Simulation summary

## GaSbO4 in P2_12_12, orthorhombic
HSE06 results
calculated smallest direct gap: 3.41 eV

## NbOI2 in C2, monoclinic
HSE06+D3 results
calculated smallest direct gap: 1.81 eV
mass per unit volume: 5.86 g/cc
energy relative to competing phases: -31 meV per atom

## In2ZrBr6 in P4/mnc, tetragonal
HSE06 results
calculated smallest direct gap: 2.92 eV

## TlLaO2 in P-3m1, trigonal
r2SCAN+rVV10 results
calculated smallest direct gap: 2.35 eV

## AlB2N3 in P-62m, hexagonal
HSE06+D3 results
calculated smallest direct gap: 4.00 eV
mass per unit volume: 2.15 g/cc
energy relative to competing phases: 395 meV per atom

## In4TiGe3O14 in R-3m, rhombohedral
HSE06 results
calculated smallest direct gap: 3.11 eV

## Zn3(AsO4)2 in R-3m, rhombohedral
r²SCAN results
calculated smallest direct gap: 2.27 eV

## Ba2Ca(BO3)2 in C2/m, monoclinic
GGA-PBE results
calculated smallest direct gap: 4.54 eV

## Nb2O4BrCl in P-1
HSE06 results
calculated smallest direct gap: 2.73 eV

## seligmannite PbCuAsS3
HSE06 results
calculated smallest direct gap: 1.70 eV
experimental value: band gap = 1.33 eV (295 K)

## ZnPtF6 in R-3
PBE0 results
calculated smallest direct gap: 5.11 eV
mass per unit volume: 5.97 g/cc
experimental value: density = 6.31 g/cm³ (LiSbF6 type, powder)

## NaAgBr2 in R-3m, rhombohedral
HSE06 results
calculated smallest direct gap: 3.70 eV

## CdBrCl in P3m1, trigonal
HSE06 results
calculated smallest direct gap: 4.27 eV

## sulvanite-type Cu3VTe4 in P-43m, cubic
HSE06 results
calculated smallest direct gap: 1.34 eV

## cubic K2SnCl6
r2SCAN+rVV10 results
calculated smallest direct gap: 2.86 eV

## KNa2BaH5 in C2, monoclinic
HSE06 results
calculated smallest direct gap: 4.37 eV

## BaHo2NiO5 in P4/mbm, tetragonal
HSE06 results
remark: 4f levels left out
calculated smallest direct gap: 4.48 eV

## LiSiBO4 in Pc, monoclinic
r²SCAN results
calculated smallest direct gap: 7.26 eV

## alpha-NaVO3
HSE06 results
calculated smallest direct gap: 4.90 eV
experimental value: band gap = 3.1 eV (powder, 295 K, diffuse reflectance)

## CaGa2O4 in P2_1/m, monoclinic
r²SCAN results
calculated smallest direct gap: 4.19 eV

## Ca2GeSiN4 in I-4, tetragonal
r²SCAN results
calculated smallest direct gap: 4.31 eV

## PbVO3Br in Pca21
HSE06 results
calculated smallest direct gap: 2.41 eV

## cristobalite-type PON in I2_12_12_1, orthorhombic
HSE06 results
calculated smallest direct gap: 7.25 eV

## Rb2SiP2 in Ibam, orthorhombic
r2SCAN+rVV10 results
calculated smallest direct gap: 2.08 eV

## PbInCl7 in C2/m, monoclinic
HSE06 results
calculated smallest direct gap: 2.56 eV

## Ruddlesden–Popper Sr3Ti2O7 in I4/mmm, tetragonal
HSE06 results
calculated smallest direct gap: 3.73 eV

## Na2RaSrAs2 in P4/nmm, tetragonal
HSE06 results
calculated smallest direct gap: 1.03 eV

## Li3AlTe3 in C222_1, orthorhombic
HSE06 results
calculated smallest direct gap: 3.07 eV

## CsWO3(OH) in P21
HSE06 results
calculated smallest direct gap: 6.36 eV

## LiBaAl4O6N in P6_3mc, hexagonal
HSE06 results
calculated smallest direct gap: 6.70 eV

## Ba3Cd2Zn4O9 in C2/m, monoclinic
HSE06 results
calculated smallest direct gap: 3.06 eV

## Sm2Bi4O9 in P2, monoclinic
r²SCAN results
remark: 4f levels left out
calculated smallest direct gap: 1.51 eV